Computed values

| Formula | Symmetry | System | lab value | Theory | Remark | Result |
|---|---|---|---|---|---|---|
| Rh4PdPt4 | I4/mmm, no. 139 | - | - | r2SCAN meta-GGA | - | 4d orbital population per Rh atom (occupied states) 8.1; centroid of the occupied Rh 4d PDOS (E_F = 0) -2.77 eV; 4d orbital population per Pd atom (occupied states) 9.2; centroid of the occupied Pd 4d PDOS (E_F = 0) -3.21 eV; 5d orbital population per Pt atom (occupied states) 8.9; centroid of the occupied Pt 5d PDOS (E_F = 0) -3.56 eV |
| C13H12ClNO2 | P-1 | - | - | r²SCAN+rVV10 | - | energy separation between the two highest valence bands 0.21 eV |
| Rb3La2BiSe6 | C2/m, no. 12 | - | - | HSE06 hybrid DFT | - | theoretical VBM–CBM gap 3.3 eV |
| Sr2FeIr | R3m, no. 160 | - | - | r²SCAN+rVV10 | - | product of resistivity and electron mean free path along the least favourable axis 43.4 ×10⁻¹⁶ Ω m² |
| LaIrC | P42/mmc, no. 131 | - | - | r2SCAN meta-GGA | - | 5d orbital population per La atom (occupied states) 1.9; centroid of the occupied La 5d PDOS (E_F = 0) -2.99 eV; 4f orbital population per La atom (occupied states) 0.2; centroid of the occupied La 4f PDOS (E_F = 0) -1.99 eV; 5d orbital population per Ir atom (occupied states) 7.7; centroid of the occupied Ir 5d PDOS (E_F = 0) -2.66 eV |
| WNiRh6 | C2/m, no. 12 | - | - | r2SCAN meta-GGA | - | site-resolved magnetic moment (W) -0.05 μ_B; site-resolved magnetic moment (Ni) 0.55 μ_B |
| RbKZnSn | P21/m | 119Sn Mössbauer spectrum | - | r2SCAN meta-GGA | - | δ_IS (Sn, rel. to CaSnO3 or SnO2) 1.98 mm/s; Sn quadrupole splitting 0.19 mm/s; EFG V_zz (Sn) -1.98 ×10²¹ V/m²; Sn-site field-gradient asymmetry parameter 0.95 |
| Co28Ni | I-43m, no. 217 | - | - | r2SCAN meta-GGA | - | magnetic moment 1.8 μ_B/atom |
| Y2WC2 | P42/mnm, no. 136 | - | - | r2SCAN meta-GGA | - | 450 nm reflectance 38 %; 550 nm reflectance 42 %; 633 nm reflectance 47 %; 650 nm reflectance 48 % |
| GdAsO3 | P21/c, no. 14 | - | - | r2SCAN meta-GGA | - | magnetic moment 1.4 μ_B/atom |
| SrAg8Al4 | I4/mmm, no. 139 | - | - | r2SCAN meta-GGA | metallic, and in good metals electrons carry most of the heat | K/μ 2.82; longitudinal acoustic velocity 4.18 km/s; transverse elastic wave velocity v_t 2.05 km/s; mean sound velocity v_m 2.31 km/s; θ_Debye 261 K; theoretical minimum κ_L 0.67 W m⁻¹ K⁻¹ |
| CuAlSiSe4 | I-4, no. 82 | - | - | r2SCAN meta-GGA | - | electron effective mass m_n* (density of states) 2.0 m_e; conduction-band effective DOS at 300 K 7.2e+19 cm^-3; energy separation to the next conduction band 0.10 eV; m_h* 1.8 m_e; density-of-states mass m_d* for holes 7.2 m_e; VB effective density of states at 300 K 4.8e+20 cm^-3 |
| Ca5PbS6 | C2/m, no. 12 | - | - | r²SCAN+SOC | - | r2SCAN band gap with spin-orbit coupling 2.82 eV |
| Cs2TlCeF6 | Fm-3m, no. 225 | - | - | r²SCAN+U shifted to the HSE06 gap | - | long-wavelength limit of the optical refractive index n_∞ 1.55; electronic dielectric constant 2.39; real refractive index (589 nm) 1.56; Abbe's number 52; photon energy at which the direct absorption coefficient reaches 1 μm⁻¹ 5.50 eV; theoretical blueshift of the absorption onset from the bandgap 1.59 eV |
| LiAcPuO5 | C2/c | - | - | r2SCAN meta-GGA | - | enthalpy of formation -3.0 eV atom⁻¹ |
| KNa4CuO2Te | P4/mmm | - | - | r²SCAN shifted to the HSE06 gap | - | ordinary index n_o at 589 nm (E ⊥ c) 1.98; c-axis refractive index at 589 nm 2.06 |
| ZrCrAs | P-62m, no. 189 | - | - | r2SCAN meta-GGA | - | L* 78; CIELAB a* -3; CIELAB yellow-blue coordinate b* 1; C* value in CIELAB color space 3 |
| UI2Br4 | P-1 | - | - | r²SCAN+rVV10 shifted to the HSE06 gap | - | long-wavelength limit of the optical refractive index n_∞ 2.33; electronic dielectric constant 5.41; real refractive index (589 nm) 3.15; Δn(λ → ∞) 0.265; birefringence value (Δn) at λ = 589 nm 1.309; photon energy at which the direct absorption coefficient reaches 1 μm⁻¹ 2.03 eV |
| Zr2AuAl2 | P4/mbm, no. 127 | - | - | r2SCAN meta-GGA | - | real part of the dielectric function at 633 nm 8.0; dielectric loss factor ε″ at 633 nm wavelength 24 |
| La2Ir4BiSb3 | P-4m2, no. 115 | - | - | r2SCAN meta-GGA | - | theoretical band gap with SOC 0.00 eV |
| CeCmV2O8 | I-4m2, no. 119 | - | - | r²SCAN+U shifted to the HSE06 gap | - | ordinary index n_o at 589 nm (E ⊥ c) 2.05; c-axis refractive index at 589 nm 2.24 |
| SrIn2Ga2 | I4/mmm, no. 139 | - | - | r2SCAN meta-GGA | - | modulus of rigidity (G) 24.4 GPa; elastic modulus (E) 62.9 GPa; Poisson coefficient 0.29; D_calc 6.15 g/cm3; bulk modulus (K) 49.4 GPa; universal anisotropy factor A_U 0.64 |
| In2CrSbO8 | Cmmm, no. 65 | - | - | HSE06 hybrid DFT | - | theoretical lowest direct bandgap 1.97 eV; theoretical band gap with SOC 1.64 eV |
| AlSb | P42/mnm | - | AlSb (F-43m): volume 28.86 Å³/atom (diffraction) | r²SCAN+rVV10 | - | atomic volume 31 Å3/atom |
| calcium titanate | R-3, no. 148 | - | - | r2SCAN meta-GGA | - | electron effective mass 4.00 m_e |
| LaRhAl4Si2 | P4/mmm, no. 123 | - | - | r2SCAN meta-GGA | - | elastic constant C11 181 GPa; elastic constant C12 68.7 GPa; elastic constant C13 66.1 GPa; elastic constant C33 191 GPa; elastic constant C44 70.5 GPa; elastic constant C66 36.4 GPa |
| sodium europium molybdate | I-4, no. 82 | - | - | r2SCAN meta-GGA | - | enthalpy of formation -2.5 eV atom⁻¹ |
| YGa2Sn | P4/mmm, no. 123 | - | - | r2SCAN meta-GGA | - | 4d orbital population per Y atom (occupied states) 2.4; centroid of the occupied Y 4d PDOS (E_F = 0) -2.80 eV; 4s orbital population per Ga atom (occupied states) 1.3; centroid of the occupied Ga 4s PDOS (E_F = 0) -5.81 eV; 4p orbital population per Ga atom (occupied states) 1.9; centroid of the occupied Ga 4p PDOS (E_F = 0) -3.30 eV |
| Y2Ag5Zn12 | R-3m, no. 166 | - | - | r2SCAN meta-GGA | - | atomic volume 17 Å3/atom |
| Tl3ErBi2Se6 | C2/m, no. 12 | - | - | r²SCAN+rVV10 | - | m_e* at 13° from [10−1] 0.18 m_e; conduction-band effective mass along b 0.33 m_e; m_e* at 18° from [101] 0.39 m_e |
| Fe2Ni3 | Fdd2, no. 43 | - | - | r2SCAN meta-GGA | - | iron 3d density of states at the Fermi energy per eV per iron atom 0.57; nickel 3d density of states at the Fermi energy per eV per nickel atom 0.46 |
| RbPuGeSe3 | P21/m, no. 11 | - | - | r²SCAN+rVV10 | - | occupied Ge 4s band center relative to the valence band maximum -7.63 eV; 4p orbital population per Ge atom (occupied states) 2.1; 4p orbital population per Se atom (occupied states) 4.6; occupied Se 4p band center relative to the valence band maximum -2.68 eV |